Relaxed structures from a DFT study of Au on Mo's site in MoSe2 (P63/mmc)

They can include metastable forms and reference structures, such as a clean host or a free molecule. Learned potentials proposed many of the starting structures, and made any amorphous part.

A periodic cell (AuMo17Se36, charge -1, net moment 2 μB), relaxed in HSE06:
54
Lattice="9.916 0 0 4.958 8.5875 0 0 0 13.0926" pbc="T T T"
Se 4.986 0.903 1.506
Se 1.841 0.912 1.615
Se 8.12 0.972 1.632
Se 8.307 6.682 1.592
Se 11.547 6.7 1.591
Se 3.254 3.816 1.682
Se 6.611 3.848 1.653
Se 9.902 3.895 1.652
Se 4.957 6.697 1.655
Au 9.931 1.339 3.244
Mo 3.494 1.838 3.267
Mo 6.441 1.915 3.269
Mo 4.947 4.784 3.272
Mo 8.238 4.865 3.284
Mo 11.518 4.896 3.281
Mo 6.728 7.572 3.267
Mo 13.135 7.606 3.268
Mo 9.931 7.654 3.273
Se 1.817 0.929 4.899
Se 8.141 0.987 4.886
Se 3.258 3.812 4.865
Se 6.605 3.844 4.898
Se 9.901 3.927 4.938
Se 4.957 6.702 4.883
Se 4.981 0.905 5.033
Se 8.3 6.698 4.956
Se 11.554 6.712 4.956
Se 3.307 1.921 8.18
Se 6.612 1.922 8.181
Se 9.917 1.921 8.176
Se 4.956 4.784 8.175
Se 8.264 4.78 8.174
Se 11.567 4.781 8.173
Se 6.609 7.643 8.179
Se 9.917 7.643 8.182
Se 13.222 7.646 8.177
Mo 1.656 0.969 9.815
Mo 4.963 0.969 9.816
Mo 8.27 0.97 9.815
Mo 3.308 3.834 9.815
Mo 6.614 3.836 9.815
Mo 9.919 3.833 9.814
Mo 4.961 6.693 9.815
Mo 8.266 6.689 9.814
Mo 11.574 6.69 9.814
Se 3.306 1.921 11.45
Se 6.613 1.922 11.45
Se 9.917 7.639 11.447
Se 9.918 1.921 11.453
Se 4.956 4.784 11.454
Se 8.264 4.78 11.455
Se 11.567 4.78 11.455
Se 6.61 7.643 11.45
Se 13.221 7.644 11.451

A periodic cell (AuMo17Se36, charge -1), relaxed in HSE06 with forces of up to 0.13 eV/Å left:
54
Lattice="9.916 0 0 4.958 8.5875 0 0 0 13.0926" pbc="T T T"
Se 1.824 0.932 1.636
Se 4.953 0.92 1.55
Se 8.086 0.944 1.622
Se 3.326 3.857 1.643
Se 6.622 3.856 1.648
Se 11.53 6.636 1.629
Se 4.969 6.728 1.648
Se 8.309 6.684 1.584
Se 9.88 3.854 1.661
Au 9.898 1.318 3.248
Mo 3.446 1.945 3.27
Mo 6.451 1.942 3.27
Mo 4.973 4.814 3.272
Mo 11.599 4.781 3.283
Mo 8.245 4.873 3.28
Mo 6.747 7.593 3.267
Mo 9.898 7.635 3.273
Mo 13.128 7.592 3.266
Se 1.802 0.947 4.886
Se 8.106 0.959 4.895
Se 3.332 3.855 4.909
Se 6.619 3.852 4.899
Se 9.882 3.884 4.925
Se 11.537 6.649 4.918
Se 4.969 6.732 4.889
Se 4.952 0.92 4.991
Se 8.303 6.695 4.963
Se 3.307 1.922 8.18
Se 6.611 1.922 8.18
Se 9.916 1.921 8.175
Se 4.959 4.786 8.175
Se 8.265 4.781 8.173
Se 11.568 4.78 8.172
Se 6.61 7.644 8.179
Se 9.919 7.644 8.179
Se 13.221 7.644 8.177
Mo 1.657 0.971 9.815
Mo 4.963 0.969 9.816
Mo 8.269 0.97 9.815
Mo 3.309 3.835 9.814
Mo 6.615 3.836 9.815
Mo 9.92 3.833 9.813
Mo 4.962 6.695 9.815
Mo 8.268 6.691 9.814
Mo 11.574 6.689 9.814
Se 6.612 7.644 11.45
Se 9.919 7.64 11.449
Se 3.306 1.922 11.45
Se 6.612 1.921 11.45
Se 9.917 1.921 11.453
Se 4.958 4.785 11.453
Se 8.265 4.78 11.454
Se 11.567 4.779 11.454
Se 13.22 7.644 11.452

A periodic cell (AuMo17Se36, charge -1), relaxed in HSE06 with forces of up to 0.10 eV/Å left:
54
Lattice="9.916 0 0 4.958 8.5875 0 0 0 13.0926" pbc="T T T"
Se 1.8 0.92 1.605
Se 4.949 0.92 1.561
Se 8.112 0.937 1.61
Se 8.303 6.692 1.585
Se 11.536 6.672 1.595
Se 3.306 3.845 1.655
Se 6.634 3.854 1.656
Se 9.909 3.863 1.676
Se 4.963 6.712 1.653
Au 9.9 1.3 3.246
Mo 3.423 1.921 3.268
Mo 6.47 1.915 3.268
Mo 4.961 4.802 3.271
Mo 11.57 4.85 3.279
Mo 8.277 4.878 3.281
Mo 6.731 7.587 3.266
Mo 9.918 7.626 3.272
Mo 13.117 7.587 3.266
Se 1.778 0.937 4.909
Se 8.132 0.952 4.906
Se 3.309 3.842 4.891
Se 6.629 3.85 4.891
Se 9.908 3.897 4.916
Se 4.964 6.717 4.883
Se 11.542 6.684 4.949
Se 4.948 0.922 4.977
Se 8.297 6.706 4.96
Se 3.306 1.922 8.181
Se 6.611 1.923 8.181
Se 9.916 1.922 8.177
Se 4.959 4.786 8.176
Se 8.265 4.782 8.174
Se 11.567 4.781 8.174
Se 6.61 7.644 8.18
Se 9.918 7.645 8.181
Se 13.222 7.645 8.178
Mo 1.656 0.97 9.816
Mo 4.963 0.969 9.816
Mo 8.268 0.97 9.816
Mo 3.309 3.835 9.815
Mo 6.615 3.836 9.816
Mo 9.92 3.833 9.815
Mo 4.962 6.694 9.816
Mo 8.268 6.691 9.815
Mo 11.574 6.69 9.815
Se 3.306 1.922 11.451
Se 6.612 1.922 11.452
Se 9.917 1.921 11.454
Se 4.958 4.785 11.455
Se 8.266 4.781 11.456
Se 11.568 4.78 11.456
Se 6.612 7.644 11.451
Se 9.919 7.642 11.45
Se 13.221 7.644 11.453

A periodic cell (AuMo17Se36, charge +1, net moment 2 μB), relaxed in HSE06:
54
Lattice="9.916 0 0 4.958 8.5875 0 0 0 13.0926" pbc="T T T"
Se 1.749 0.834 1.625
Se 4.99 0.941 1.598
Se 6.592 3.815 1.637
Se 9.868 3.974 1.618
Se 4.949 6.656 1.633
Se 8.299 6.7 1.562
Se 11.564 6.718 1.588
Se 8.296 0.961 1.728
Se 3.279 3.806 1.659
Mo 3.379 1.839 3.272
Mo 6.541 1.926 3.278
Au 10.379 2.182 3.263
Mo 4.951 4.766 3.274
Mo 8.177 4.89 3.273
Mo 11.543 4.882 3.271
Mo 6.668 7.487 3.272
Mo 13.197 7.545 3.275
Mo 9.929 7.643 3.273
Se 8.285 0.956 4.834
Se 1.739 0.838 4.914
Se 3.277 3.804 4.886
Se 6.593 3.819 4.913
Se 9.868 3.965 4.918
Se 4.95 6.656 4.913
Se 4.983 0.939 4.951
Se 8.298 6.7 4.983
Se 11.563 6.714 4.958
Se 3.309 1.91 8.183
Se 6.618 1.91 8.182
Se 9.921 1.911 8.184
Se 4.959 4.771 8.184
Se 8.266 4.772 8.185
Se 11.573 4.774 8.183
Se 6.613 7.636 8.186
Se 9.923 7.639 8.186
Se 13.226 7.638 8.182
Mo 1.661 0.962 9.819
Mo 4.969 0.963 9.818
Mo 8.274 0.962 9.818
Mo 3.312 3.822 9.818
Mo 6.618 3.821 9.818
Mo 9.925 3.823 9.818
Mo 4.965 6.685 9.818
Mo 8.273 6.687 9.818
Mo 11.58 6.687 9.819
Se 3.311 1.91 11.454
Se 6.618 1.91 11.454
Se 9.921 1.911 11.453
Se 4.959 4.771 11.453
Se 8.266 4.772 11.45
Se 11.573 4.774 11.453
Se 6.613 7.635 11.451
Se 9.924 7.638 11.451
Se 13.227 7.638 11.454

A periodic cell (AuMo17Se36, charge -3, net moment 2 μB), relaxed in HSE06 with forces of up to 0.10 eV/Å left:
54
Lattice="9.916 0 0 4.958 8.5875 0 0 0 13.0926" pbc="T T T"
Se 1.757 0.827 1.573
Se 4.963 0.927 1.576
Se 9.87 3.992 1.563
Se 8.285 6.707 1.563
Se 11.555 6.712 1.592
Se 8.26 0.953 1.688
Se 3.293 3.806 1.67
Se 6.627 3.794 1.668
Se 4.947 6.684 1.664
Mo 3.396 1.835 3.273
Mo 6.504 1.834 3.271
Au 10.478 2.238 3.268
Mo 4.954 4.761 3.273
Mo 8.23 4.919 3.269
Mo 11.556 4.883 3.27
Mo 6.696 7.521 3.276
Mo 9.903 7.641 3.273
Mo 13.134 7.576 3.279
Se 8.253 0.947 4.87
Se 3.291 3.808 4.874
Se 6.63 3.794 4.872
Se 4.947 6.679 4.889
Se 1.755 0.83 4.973
Se 4.965 0.927 4.969
Se 9.866 3.985 4.974
Se 8.289 6.701 4.982
Se 11.55 6.705 4.955
Se 3.31 1.907 8.175
Se 6.618 1.908 8.174
Se 9.919 1.911 8.178
Se 4.958 4.771 8.177
Se 8.265 4.771 8.177
Se 11.571 4.775 8.175
Se 6.61 7.635 8.177
Se 9.916 7.638 8.18
Se 13.227 7.644 8.17
Mo 1.663 0.958 9.818
Mo 4.968 0.962 9.821
Mo 8.27 0.959 9.818
Mo 3.308 3.818 9.819
Mo 6.615 3.82 9.819
Mo 9.923 3.827 9.819
Mo 4.961 6.683 9.819
Mo 8.265 6.682 9.819
Mo 11.581 6.687 9.816
Se 3.309 1.907 11.464
Se 6.622 1.907 11.467
Se 9.919 1.911 11.459
Se 4.958 4.77 11.461
Se 8.264 4.771 11.46
Se 11.572 4.776 11.461
Se 6.611 7.636 11.46
Se 9.921 7.631 11.457
Se 13.225 7.64 11.464

A periodic cell (AuMo17Se36, charge -2, net moment 3 μB), relaxed in HSE06:
54
Lattice="9.916 0 0 4.958 8.5875 0 0 0 13.0926" pbc="T T T"
Se 4.982 0.913 1.537
Se 1.858 0.896 1.569
Se 8.102 0.962 1.588
Se 6.599 3.843 1.647
Se 9.905 3.882 1.642
Se 8.303 6.677 1.597
Se 11.56 6.704 1.595
Se 3.254 3.803 1.679
Se 4.958 6.708 1.66
Au 9.939 1.34 3.262
Mo 3.462 1.821 3.271
Mo 6.458 1.909 3.268
Mo 4.941 4.784 3.269
Mo 8.232 4.851 3.273
Mo 11.522 4.888 3.272
Mo 6.724 7.591 3.268
Mo 9.936 7.644 3.271
Mo 13.143 7.628 3.27
Se 8.108 0.965 4.946
Se 3.255 3.805 4.863
Se 6.597 3.842 4.892
Se 9.904 3.89 4.911
Se 4.958 6.709 4.879
Se 8.301 6.68 4.944
Se 11.561 6.704 4.946
Se 1.852 0.898 4.966
Se 4.987 0.912 5.003
Se 3.306 1.913 8.177
Se 6.612 1.914 8.178
Se 9.918 1.915 8.179
Se 4.956 4.779 8.178
Se 8.265 4.774 8.173
Se 11.567 4.774 8.171
Se 6.611 7.638 8.175
Se 9.915 7.639 8.18
Se 13.218 7.642 8.172
Mo 1.661 0.959 9.816
Mo 4.962 0.965 9.818
Mo 8.266 0.96 9.816
Mo 3.305 3.825 9.816
Mo 6.616 3.828 9.816
Mo 9.92 3.832 9.816
Mo 4.959 6.693 9.816
Mo 8.263 6.684 9.815
Mo 11.575 6.684 9.815
Se 3.304 1.912 11.458
Se 6.614 1.913 11.457
Se 9.918 1.915 11.453
Se 4.956 4.778 11.454
Se 8.264 4.774 11.458
Se 11.568 4.774 11.459
Se 6.611 7.637 11.457
Se 9.917 7.634 11.451
Se 13.219 7.64 11.457

A periodic cell (AuMo17Se36, charge -2, net moment 1 μB), relaxed in HSE06 with forces of up to 0.16 eV/Å left:
54
Lattice="9.916 0 0 4.958 8.5875 0 0 0 13.0926" pbc="T T T"
Se 4.981 0.902 1.52
Se 1.825 0.902 1.611
Se 8.138 0.964 1.642
Se 6.598 3.846 1.647
Se 9.909 3.88 1.649
Se 8.306 6.678 1.593
Se 11.542 6.703 1.569
Se 3.263 3.81 1.672
Se 4.956 6.704 1.658
Au 9.929 1.33 3.264
Mo 3.481 1.855 3.269
Mo 6.454 1.915 3.27
Mo 4.942 4.79 3.27
Mo 8.238 4.852 3.273
Mo 11.544 4.907 3.272
Mo 6.726 7.566 3.269
Mo 9.932 7.645 3.27
Mo 13.117 7.583 3.269
Se 1.817 0.907 4.918
Se 8.142 0.968 4.892
Se 3.263 3.81 4.869
Se 6.597 3.846 4.893
Se 9.91 3.888 4.905
Se 4.956 6.705 4.882
Se 8.305 6.681 4.948
Se 4.981 0.901 5.019
Se 11.545 6.706 4.971
Se 3.307 1.916 8.18
Se 6.611 1.917 8.182
Se 9.917 1.917 8.176
Se 4.956 4.779 8.172
Se 8.264 4.774 8.17
Se 11.566 4.774 8.169
Se 6.61 7.635 8.179
Se 9.916 7.637 8.18
Se 13.222 7.64 8.177
Mo 1.658 0.961 9.815
Mo 4.961 0.962 9.817
Mo 8.268 0.964 9.816
Mo 3.306 3.829 9.816
Mo 6.614 3.83 9.816
Mo 9.919 3.831 9.816
Mo 4.96 6.687 9.816
Mo 8.266 6.68 9.816
Mo 11.574 6.682 9.815
Se 3.306 1.916 11.453
Se 6.613 1.916 11.453
Se 9.919 1.916 11.455
Se 4.956 4.778 11.459
Se 8.264 4.774 11.462
Se 11.567 4.775 11.461
Se 6.611 7.637 11.453
Se 9.918 7.634 11.452
Se 13.221 7.639 11.453

A periodic cell (AuMo17Se36, net moment 3 μB), relaxed in HSE06:
54
Lattice="9.916 0 0 4.958 8.5875 0 0 0 13.0926" pbc="T T T"
Se 1.837 0.88 1.561
Se 4.97 0.919 1.563
Se 8.105 0.926 1.568
Se 4.957 6.677 1.635
Se 8.311 6.67 1.6
Se 11.534 6.665 1.609
Se 3.267 3.831 1.675
Se 6.629 3.851 1.665
Se 9.899 3.863 1.71
Au 9.917 1.366 3.159
Mo 3.413 1.877 3.26
Mo 6.502 1.909 3.261
Mo 4.95 4.785 3.277
Mo 8.266 4.866 3.314
Mo 11.545 4.863 3.322
Mo 6.699 7.573 3.251
Mo 9.922 7.643 3.279
Mo 13.152 7.597 3.25
Se 1.748 0.941 4.878
Se 8.191 0.989 4.874
Se 3.29 3.815 4.902
Se 6.613 3.833 4.905
Se 4.957 6.703 4.883
Se 4.967 0.929 4.968
Se 9.905 3.992 5.005
Se 8.282 6.726 4.96
Se 11.567 6.734 4.955
Se 3.305 1.919 8.181
Se 6.612 1.92 8.182
Se 9.917 1.92 8.181
Se 4.957 4.783 8.178
Se 8.262 4.781 8.178
Se 11.568 4.781 8.176
Se 6.609 7.644 8.182
Se 9.916 7.643 8.182
Se 13.223 7.645 8.181
Mo 1.657 0.969 9.818
Mo 4.963 0.968 9.816
Mo 8.27 0.97 9.818
Mo 3.309 3.833 9.815
Mo 6.614 3.834 9.816
Mo 9.92 3.833 9.814
Mo 4.962 6.693 9.817
Mo 8.267 6.691 9.815
Mo 11.574 6.691 9.815
Se 3.307 1.921 11.45
Se 6.611 1.921 11.45
Se 9.917 7.641 11.449
Se 9.917 1.921 11.453
Se 4.957 4.781 11.453
Se 8.264 4.78 11.453
Se 11.568 4.78 11.452
Se 6.611 7.641 11.451
Se 13.221 7.642 11.451

A periodic cell (AuMo17Se36, charge +1), relaxed in DD-RSH-CAM with forces of up to 0.13 eV/Å left:
54
Lattice="9.916 0 0 4.958 8.5875 0 0 0 13.0926" pbc="T T T"
Se 1.919 0.846 1.518
Se 4.968 0.888 1.493
Se 8.035 0.908 1.554
Se 8.334 6.611 1.592
Se 11.521 6.64 1.598
Se 4.957 6.683 1.619
Se 3.268 3.837 1.653
Se 6.641 3.857 1.661
Se 9.906 3.79 1.784
Au 9.93 1.397 3.058
Mo 3.492 1.884 3.236
Mo 6.421 1.92 3.24
Mo 6.726 7.588 3.211
Mo 13.126 7.603 3.232
Mo 4.953 4.771 3.268
Mo 11.566 4.846 3.318
Mo 9.926 7.641 3.273
Mo 8.206 4.863 3.381
Se 1.772 0.967 4.808
Se 8.181 1.011 4.803
Se 3.294 3.808 4.901
Se 6.577 3.832 4.941
Se 4.963 6.732 4.851
Se 4.967 0.906 5.008
Se 9.867 4.033 5.043
Se 11.562 6.713 4.953
Se 8.268 6.766 4.971
Se 3.304 1.917 8.172
Se 6.613 1.917 8.171
Se 9.917 1.915 8.171
Se 4.957 4.785 8.168
Se 8.26 4.78 8.167
Se 11.57 4.779 8.168
Se 6.608 7.645 8.172
Se 9.919 7.64 8.172
Se 13.222 7.645 8.169
Mo 1.656 0.968 9.81
Mo 4.964 0.966 9.805
Mo 8.27 0.968 9.808
Mo 3.311 3.832 9.805
Mo 6.613 3.833 9.805
Mo 9.921 3.83 9.802
Mo 4.961 6.694 9.807
Mo 8.268 6.69 9.804
Mo 11.575 6.689 9.805
Se 3.309 1.921 11.439
Se 6.609 1.921 11.438
Se 9.916 1.919 11.445
Se 4.957 4.781 11.442
Se 8.264 4.777 11.439
Se 11.567 4.776 11.441
Se 6.612 7.637 11.442
Se 9.918 7.637 11.437
Se 13.219 7.64 11.442

A periodic cell (AuMo17Se36, charge +1), relaxed in DD-RSH-CAM:
54
Lattice="9.916 0 0 4.958 8.5875 0 0 0 13.0926" pbc="T T T"
Se 1.896 0.845 1.514
Se 4.968 0.897 1.53
Se 8.057 0.901 1.534
Se 8.329 6.619 1.589
Se 11.523 6.633 1.607
Se 4.959 6.69 1.612
Se 3.275 3.844 1.653
Se 6.629 3.863 1.657
Se 9.892 3.793 1.758
Au 9.929 1.386 3.075
Mo 3.429 1.895 3.238
Mo 6.478 1.917 3.243
Mo 6.723 7.594 3.216
Mo 13.136 7.614 3.232
Mo 4.947 4.792 3.267
Mo 11.555 4.831 3.327
Mo 9.919 7.627 3.273
Mo 8.226 4.853 3.359
Se 1.76 0.948 4.837
Se 8.197 1 4.827
Se 3.305 3.817 4.907
Se 6.58 3.838 4.93
Se 4.964 6.733 4.86
Se 11.565 6.718 4.945
Se 4.963 0.915 4.97
Se 9.872 4.024 5.045
Se 8.271 6.747 4.966
Se 3.305 1.917 8.172
Se 6.613 1.918 8.171
Se 9.917 1.915 8.17
Se 4.957 4.785 8.168
Se 8.26 4.78 8.168
Se 11.57 4.779 8.168
Se 6.609 7.644 8.172
Se 9.918 7.641 8.171
Se 13.222 7.645 8.169
Mo 1.656 0.968 9.809
Mo 4.963 0.967 9.805
Mo 8.269 0.968 9.808
Mo 3.31 3.832 9.805
Mo 6.613 3.833 9.805
Mo 9.92 3.83 9.802
Mo 4.961 6.694 9.807
Mo 8.267 6.69 9.804
Mo 11.574 6.689 9.805
Se 3.309 1.921 11.439
Se 6.609 1.921 11.439
Se 9.917 1.92 11.445
Se 4.957 4.781 11.442
Se 8.264 4.777 11.439
Se 11.567 4.777 11.441
Se 6.613 7.638 11.441
Se 9.917 7.638 11.437
Se 13.219 7.641 11.442

A periodic cell (AuMo17Se36, net moment 1 μB), relaxed in DD-RSH-CAM:
54
Lattice="9.916 0 0 4.958 8.5875 0 0 0 13.0926" pbc="T T T"
Se 1.896 0.868 1.53
Se 4.957 0.892 1.514
Se 8.023 0.896 1.535
Se 8.328 6.616 1.603
Se 11.515 6.627 1.599
Se 4.959 6.702 1.623
Se 3.288 3.848 1.656
Se 6.63 3.865 1.662
Se 9.911 3.744 1.791
Au 9.902 1.358 3.067
Mo 3.47 1.913 3.242
Mo 6.449 1.921 3.243
Mo 6.724 7.602 3.22
Mo 13.113 7.604 3.232
Mo 4.954 4.799 3.27
Mo 11.58 4.845 3.327
Mo 9.923 7.629 3.276
Mo 8.243 4.841 3.359
Se 1.748 0.985 4.81
Se 8.18 1.008 4.819
Se 3.318 3.822 4.906
Se 6.583 3.838 4.923
Se 4.962 6.747 4.856
Se 4.962 0.911 4.992
Se 9.885 3.986 5.047
Se 8.271 6.741 4.956
Se 11.559 6.714 4.961
Se 3.305 1.918 8.169
Se 6.613 1.919 8.17
Se 9.917 1.916 8.168
Se 4.958 4.787 8.165
Se 8.262 4.78 8.164
Se 11.57 4.779 8.163
Se 6.609 7.645 8.169
Se 9.918 7.642 8.169
Se 13.223 7.646 8.167
Mo 1.657 0.968 9.808
Mo 4.963 0.967 9.803
Mo 8.27 0.969 9.807
Mo 3.31 3.834 9.803
Mo 6.614 3.834 9.803
Mo 9.92 3.83 9.8
Mo 4.962 6.694 9.805
Mo 8.268 6.689 9.802
Mo 11.575 6.689 9.802
Se 3.309 1.922 11.437
Se 6.61 1.921 11.438
Se 9.917 1.92 11.444
Se 4.958 4.783 11.442
Se 8.266 4.777 11.44
Se 11.567 4.777 11.44
Se 6.614 7.639 11.44
Se 9.918 7.637 11.436
Se 13.219 7.641 11.441

A periodic cell (AuMo17Se36, charge -1, net moment 2 μB), relaxed in DD-RSH-CAM:
54
Lattice="9.916 0 0 4.958 8.5875 0 0 0 13.0926" pbc="T T T"
Se 4.986 0.901 1.503
Se 1.847 0.91 1.609
Se 8.117 0.97 1.625
Se 9.9 3.899 1.646
Se 8.307 6.683 1.589
Se 11.547 6.701 1.589
Se 3.253 3.816 1.682
Se 6.611 3.847 1.651
Se 4.956 6.698 1.654
Au 9.932 1.347 3.245
Mo 3.494 1.836 3.267
Mo 6.442 1.912 3.269
Mo 4.947 4.785 3.272
Mo 8.24 4.869 3.283
Mo 11.515 4.896 3.281
Mo 6.729 7.573 3.267
Mo 13.135 7.607 3.268
Mo 9.931 7.653 3.273
Se 1.823 0.926 4.906
Se 8.136 0.985 4.894
Se 3.257 3.812 4.865
Se 6.605 3.844 4.899
Se 9.9 3.928 4.943
Se 4.957 6.702 4.884
Se 4.982 0.903 5.036
Se 8.3 6.698 4.959
Se 11.553 6.712 4.957
Se 3.306 1.921 8.18
Se 6.612 1.922 8.181
Se 9.917 1.921 8.175
Se 4.956 4.784 8.174
Se 8.264 4.78 8.173
Se 11.566 4.78 8.172
Se 6.609 7.643 8.178
Se 9.916 7.643 8.181
Se 13.222 7.645 8.177
Mo 1.656 0.969 9.815
Mo 4.963 0.969 9.816
Mo 8.27 0.97 9.815
Mo 3.308 3.834 9.815
Mo 6.614 3.836 9.815
Mo 9.919 3.833 9.815
Mo 4.961 6.693 9.815
Mo 8.266 6.689 9.814
Mo 11.574 6.69 9.814
Se 9.917 7.639 11.448
Se 3.305 1.921 11.451
Se 6.613 1.922 11.451
Se 9.917 1.921 11.454
Se 4.956 4.783 11.455
Se 8.264 4.779 11.456
Se 11.567 4.78 11.456
Se 6.61 7.642 11.451
Se 13.221 7.644 11.452

A periodic cell (AuMo17Se36, charge -1), relaxed in DD-RSH-CAM with forces of up to 0.12 eV/Å left:
54
Lattice="9.916 0 0 4.958 8.5875 0 0 0 13.0926" pbc="T T T"
Se 4.953 0.918 1.547
Se 1.831 0.929 1.632
Se 8.079 0.942 1.617
Se 3.326 3.857 1.642
Se 6.623 3.856 1.648
Se 11.53 6.636 1.628
Se 4.969 6.728 1.646
Se 8.309 6.685 1.582
Se 9.879 3.86 1.654
Au 9.897 1.325 3.249
Mo 3.448 1.943 3.271
Mo 6.45 1.943 3.27
Mo 4.973 4.815 3.272
Mo 11.598 4.781 3.283
Mo 8.248 4.875 3.279
Mo 6.746 7.592 3.267
Mo 9.898 7.635 3.273
Mo 13.129 7.591 3.266
Se 1.808 0.944 4.891
Se 8.1 0.957 4.901
Se 3.332 3.854 4.909
Se 6.62 3.853 4.9
Se 9.881 3.888 4.929
Se 11.537 6.649 4.919
Se 4.969 6.733 4.891
Se 4.952 0.918 4.995
Se 8.303 6.695 4.965
Se 3.307 1.922 8.18
Se 6.611 1.922 8.179
Se 9.916 1.921 8.175
Se 4.958 4.786 8.174
Se 8.265 4.781 8.172
Se 11.567 4.779 8.171
Se 6.61 7.644 8.178
Se 9.919 7.644 8.178
Se 13.221 7.644 8.176
Mo 1.657 0.971 9.815
Mo 4.963 0.969 9.816
Mo 8.269 0.97 9.815
Mo 3.309 3.835 9.814
Mo 6.615 3.836 9.815
Mo 9.92 3.833 9.813
Mo 4.962 6.695 9.815
Mo 8.269 6.691 9.814
Mo 11.574 6.689 9.814
Se 3.306 1.921 11.451
Se 6.612 1.921 11.451
Se 9.916 1.921 11.454
Se 4.958 4.785 11.454
Se 8.265 4.78 11.455
Se 11.567 4.779 11.456
Se 6.612 7.644 11.451
Se 9.919 7.639 11.45
Se 13.22 7.643 11.453

A periodic cell (AuMo17Se36, charge -1), relaxed in DD-RSH-CAM:
54
Lattice="9.916 0 0 4.958 8.5875 0 0 0 13.0926" pbc="T T T"
Se 1.808 0.914 1.598
Se 4.952 0.916 1.557
Se 8.113 0.938 1.606
Se 8.302 6.694 1.583
Se 11.537 6.678 1.592
Se 3.3 3.843 1.656
Se 6.631 3.853 1.654
Se 9.908 3.873 1.667
Se 4.962 6.711 1.653
Au 9.905 1.317 3.249
Mo 3.426 1.913 3.268
Mo 6.472 1.913 3.269
Mo 4.959 4.801 3.271
Mo 8.272 4.88 3.28
Mo 11.564 4.857 3.278
Mo 6.729 7.587 3.266
Mo 9.919 7.625 3.272
Mo 13.119 7.591 3.267
Se 1.789 0.929 4.918
Se 8.131 0.952 4.913
Se 3.304 3.84 4.889
Se 6.626 3.849 4.892
Se 9.908 3.901 4.918
Se 4.962 6.716 4.884
Se 4.952 0.918 4.981
Se 8.297 6.706 4.961
Se 11.544 6.688 4.952
Se 3.306 1.922 8.18
Se 6.611 1.923 8.18
Se 9.916 1.921 8.177
Se 4.958 4.785 8.175
Se 8.265 4.781 8.173
Se 11.567 4.78 8.173
Se 6.61 7.643 8.179
Se 9.918 7.644 8.18
Se 13.222 7.645 8.178
Mo 1.656 0.97 9.816
Mo 4.963 0.969 9.816
Mo 8.268 0.97 9.816
Mo 3.309 3.835 9.815
Mo 6.615 3.836 9.816
Mo 9.92 3.833 9.815
Mo 4.961 6.693 9.816
Mo 8.268 6.69 9.815
Mo 11.574 6.69 9.815
Se 3.306 1.922 11.452
Se 6.612 1.921 11.453
Se 9.917 1.921 11.455
Se 4.958 4.784 11.456
Se 8.266 4.78 11.457
Se 11.567 4.78 11.457
Se 6.612 7.643 11.452
Se 9.919 7.641 11.451
Se 13.221 7.644 11.453

A periodic cell (AuMo17Se36, charge +1, net moment 2 μB), relaxed in DD-RSH-CAM:
54
Lattice="9.916 0 0 4.958 8.5875 0 0 0 13.0926" pbc="T T T"
Se 1.754 0.83 1.619
Se 4.989 0.941 1.598
Se 6.593 3.815 1.636
Se 9.867 3.981 1.611
Se 4.95 6.659 1.633
Se 8.3 6.7 1.559
Se 11.561 6.717 1.585
Se 8.29 0.957 1.722
Se 3.28 3.807 1.657
Mo 3.378 1.842 3.273
Mo 6.542 1.924 3.278
Au 10.376 2.181 3.263
Mo 4.952 4.766 3.274
Mo 8.181 4.889 3.273
Mo 11.544 4.88 3.271
Mo 6.671 7.488 3.272
Mo 13.191 7.544 3.274
Mo 9.929 7.643 3.273
Se 8.28 0.952 4.84
Se 1.743 0.836 4.92
Se 3.278 3.806 4.888
Se 6.594 3.818 4.914
Se 9.868 3.971 4.925
Se 4.95 6.658 4.914
Se 4.983 0.938 4.952
Se 8.299 6.7 4.986
Se 11.561 6.713 4.961
Se 3.309 1.91 8.182
Se 6.618 1.91 8.181
Se 9.921 1.911 8.183
Se 4.959 4.771 8.183
Se 8.266 4.772 8.184
Se 11.573 4.774 8.182
Se 6.613 7.636 8.186
Se 9.923 7.639 8.185
Se 13.226 7.639 8.181
Mo 1.661 0.962 9.819
Mo 4.969 0.963 9.818
Mo 8.274 0.962 9.818
Mo 3.312 3.822 9.818
Mo 6.618 3.821 9.819
Mo 9.926 3.823 9.818
Mo 4.965 6.685 9.818
Mo 8.273 6.687 9.818
Mo 11.581 6.687 9.819
Se 3.311 1.91 11.455
Se 6.618 1.909 11.455
Se 9.92 1.911 11.454
Se 4.959 4.771 11.454
Se 8.266 4.772 11.451
Se 11.573 4.774 11.454
Se 6.613 7.634 11.452
Se 9.924 7.638 11.451
Se 13.227 7.638 11.456

A periodic cell (AuMo17Se36, charge -3, net moment 2 μB), relaxed in DD-RSH-CAM with forces of up to 0.14 eV/Å left:
54
Lattice="9.916 0 0 4.958 8.5875 0 0 0 13.0926" pbc="T T T"
Se 1.761 0.824 1.566
Se 4.964 0.927 1.575
Se 9.869 3.997 1.556
Se 8.286 6.707 1.561
Se 11.555 6.712 1.59
Se 8.258 0.952 1.681
Se 3.292 3.806 1.671
Se 6.627 3.794 1.665
Se 4.947 6.685 1.663
Mo 3.395 1.833 3.273
Mo 6.505 1.834 3.27
Au 10.468 2.232 3.268
Mo 4.955 4.762 3.273
Mo 8.231 4.92 3.269
Mo 11.553 4.884 3.27
Mo 6.699 7.521 3.276
Mo 9.903 7.641 3.273
Mo 13.133 7.577 3.279
Se 8.251 0.945 4.876
Se 3.291 3.807 4.873
Se 6.631 3.794 4.873
Se 4.947 6.68 4.891
Se 1.76 0.827 4.979
Se 4.966 0.928 4.97
Se 9.866 3.99 4.981
Se 8.29 6.701 4.984
Se 11.55 6.705 4.957
Se 3.31 1.907 8.175
Se 6.618 1.907 8.172
Se 9.919 1.911 8.178
Se 4.958 4.771 8.176
Se 8.265 4.771 8.177
Se 11.571 4.774 8.174
Se 6.61 7.635 8.176
Se 9.916 7.639 8.18
Se 13.227 7.644 8.168
Mo 1.663 0.958 9.818
Mo 4.968 0.963 9.822
Mo 8.27 0.959 9.818
Mo 3.308 3.818 9.819
Mo 6.615 3.819 9.818
Mo 9.923 3.828 9.82
Mo 4.961 6.683 9.819
Mo 8.265 6.682 9.819
Mo 11.581 6.687 9.816
Se 3.308 1.907 11.464
Se 6.622 1.907 11.469
Se 9.919 1.911 11.46
Se 4.958 4.77 11.461
Se 8.263 4.77 11.461
Se 11.572 4.776 11.462
Se 6.611 7.636 11.46
Se 9.921 7.631 11.457
Se 13.225 7.64 11.465
